Computed values

beryllium orthosilicate in I-4
functional: r²SCAN
shear modulus: 106 GPa
Young's modulus: 260 GPa
observed: Be2SiO4 (phenacite, R-3): shear modulus 98.9 GPa (single crystal, 298 K, isotropic average)

Sr4AgHgSnSb in P4/mmm
functional: r²SCAN
shear modulus: 25 GPa
Young's modulus: 60 GPa

RbCrVO3F3 in P21/m
functional: r2SCAN+U
shear modulus: 30 GPa
Young's modulus: 75 GPa

Ti4TaNb2C2N5 in R-3m
functional: r²SCAN
shear modulus: 195 GPa
Young's modulus: 482 GPa

AgCuVO4 in Pnma
functional: r2SCAN+U
shear modulus: 33 GPa
Young's modulus: 90 GPa

bismuthinite (bismuth trisulfide) in Pnma
functional: r2SCAN+rVV10
shear modulus: 19 GPa
Young's modulus: 49 GPa
observed: Young's modulus 41.5 GPa

chromium diantimonide in C2/c
functional: r²SCAN
shear modulus: 26 GPa
Young's modulus: 65 GPa

LiCo4AlO8 in F-43m
functional: r2SCAN+U
shear modulus: 103 GPa
Young's modulus: 265 GPa

HfMnB4 in Cmmm
functional: r²SCAN
shear modulus: 208 GPa
Young's modulus: 483 GPa

Cs4ZnBeSn2Te8 in Cc
functional: r2SCAN+rVV10
shear modulus: 8 GPa
Young's modulus: 20 GPa

SrCa6Pd3O12 in P2/c
functional: r²SCAN
shear modulus: 55 GPa
Young's modulus: 141 GPa

TlCu3S2 in Pbcn
functional: r²SCAN
shear modulus: 10 GPa
Young's modulus: 28 GPa